Simulation summary

DFT-r2SCAN gives sodium indium scandium sulfide (Na2InScS4) (P-3m1) (remark: without LO-TO splitting) a highest-frequency Γ mode without LO–TO splitting of 367 cm-1.

AM05 gives Br3CsIRb3 (Amm2) an E_mix (ref. Rb4Br3I and Cs4Br3I, both Cmmm) of 4.764 meV/atom.

DFT-HSE06 predicts that chalcostibite CuS2Sb has a calculated VBM–CBM gap of 1.67 eV. In experiments on CuS2Sb (Pnma), the band gap is 1.5 eV (direct, p-type).

r2SCAN+SOC gives the Zr-Li-Ag compound ZrLiAg (P4/nmm) an E_f of 0.01 eV per atom.

DFT-HSE06 gives potassium cobalt oxide (KCoO2) (P4/nmm) (+2% biaxial strain in the (001) plane, other dimensions held) (remark: not the ground state; without LO-TO splitting) a highest-frequency Γ mode without LO–TO splitting of 805 cm-1.

PBEsol+D3(BJ) gives potassium mercury aluminum sulfide (KHg2AlS4) (I222) (remark: doubtful: it includes the strain energy of another functional's geometry) an E_f of -0.79 eV per atom.

DFT-HSE06 gives Al2GeS (I-42d) (-1% biaxial strain in the (110) plane) a calculated direct band gap of 2.056 eV, a total energy per atom referenced to zero strain of 2.031 meV/atom and an average in-plane stress (tensile positive) of -1.493 GPa.

r2SCAN+D3(BJ) predicts that LuScS2BrCl (Pmm2) has an atomic volume of 25.3 Å³/atom.

mBEEF predicts that the Sr-Au-In compound SrAu2In5 (C2/m) has a density of states within about 0.2 eV of the Fermi energy of 0.324 states/eV per atom.

DFT-HSE06 gives the Ti-Nb-Mo-Al compound Ti3NbMoAl3 (P4mm) an atomic volume of 16.1 Å³/atom.

PET-OMat-S (machine-learned potential) predicts that CSi6Sn (Pm) has a GH of 50.25 GPa, a polycrystalline Young's modulus (Hill) of 126.6 GPa, a ν_VRH of 0.260, a longitudinal sound velocity vl (polycrystalline) of 6.845 km s⁻¹, a polycrystalline transverse sound velocity of 3.899 km s⁻¹ and a Debye temperature derived from elastic moduli of 485.3 K.

DFT-PBEsol gives AlAu2CdGaS8Zn3 (P1) a B0 of 74 GPa.

DFT-r2SCAN gives SrTl2Sb2 (R-3m) a theoretical density of 6.823 g/cm3, a ⟨dNN⟩ of 3.027 Å, an a of 4.684 Å, a c-axis length of 28.44 Å and a Tl-site bond length averaged over the 4 nearest neighbours of 2.954 Å.

HISS gives tetragonal SrHfO3 (I4/mcm) (+1.5% biaxial strain in the (100) plane) a calculated direct band gap of 6.428 eV. Experimentally, SrHfO3 (Pnma) has a band gap of 6.1 eV (film, spectroscopic ellipsometry).

DFT-PBEsol predicts that the Ti-Ni-Sn compound TiNiSn (P6_3/mmc) has an atomic volume of 15.4 Å³/atom. In the lab, TiNiSn (F-43m) shows a volume of 17.47 Å³/atom (diffraction).

DFT-PBEsol gives the Hf-Zn-Cd compound Hf2ZnCd (P4/mmm) (remark: without LO-TO splitting) a highest-frequency Γ mode without LO–TO splitting of 184 cm-1.

HSE06+BSE predicts that CdF2I2Rb2 (I4/mmm) (-1.5% biaxial strain in the (001) plane, other dimensions held) has an index of refraction n at a wavelength of 589 nm accounting for electron-hole attraction of 1.996.

DFT-PBEsol gives vacancy-ordered double perovskite Cs2HfBr6 (Fm-3m) (remark: without LO-TO splitting) a highest-frequency Γ mode without LO–TO splitting of 199 cm-1.

DFT-PBEsol gives Sc2PAs (R-3m) an atomic volume of 19.0 Å³/atom.

DFT (LDA) gives NiAlSb (F-43m) an E_f of -0.41 eV per atom.

HSE03 predicts that TaCo2B2 (I4/mmm) has an atomic volume of 9.4 Å³/atom.

DFT-r2SCAN gives the Mo-Zn-Al compound MoZnAl2 (I-4m2) (remark: doubtful: the average over energy may be far from the value at the Fermi level itself, and can even change the other way) a density of states within about 0.2 eV of the Fermi energy of 0.117 states/eV per atom.

rev-vdW-DF2 gives Sc3RuAg2 (P4/mmm) (-1% uniaxial strain along [001]) an atomic volume of 18.4 Å³/atom.

DFT-PBEsol gives the Zr-Rh-Pd-Au compound ZrRhPdAu (Pmmm) a frequency of the lowest Γ-point optical mode (negative values denote imaginary frequencies) of 121.2 cm-1.

DFT-PBEsol gives AlAsGa2P2 (I-4m2) a frequency of the lowest Γ-point optical mode (negative values denote imaginary frequencies) of 84.13 cm-1, an orientationally averaged electronic relative permittivity εr,∞ of 10.67, an average lattice thermal conductivity at 300 K of 28.03 W m-1 K-1, an in-plane (⊥ c) lattice thermal conductivity at 300 K of 30.97 W m-1 K-1, a direction-averaged lattice contribution to the thermal conductivity at 300 K with every element isotopically pure of 28.48 W m-1 K-1 and a zero-frequency electronic refractive index (directional average) of 3.267.

PBEsol+SOC gives CeCuOSe (P4/nmm) a density of states within about 0.2 eV of the Fermi energy of 1.479 states/eV per atom, a largest atomic spin magnetic moment of 0.832 Bohr magnetons and a largest orbital moment magnitude on any atom of 0.780 Bohr magnetons.

DFT-PBEsol predicts that the Pd-Au-Zn compound PdAu2Zn2 (R-3m) has a B0 of 154 GPa.

r2SCAN+SOC gives Ag2Br6GeSn (R3) an E_f of -0.69 eV per atom.

DFT-r2SCAN predicts that SnSi3 (P2/m) has an atomic volume of 23.4 Å³/atom.

DFT-HSE06 gives AuIrO2 (P63/mmc) a calculated direct band gap of 2.660 eV.

TPSS predicts that the Ca-Cd-Bi compound CaCdBi (I4/mmm) has a density of states within about 0.2 eV of the Fermi energy of 0.249 states/eV per atom.

DFT-PBEsol predicts that AuInSe2 (C2) (remark: doubtful) has a c-axis length of 5.533 Å.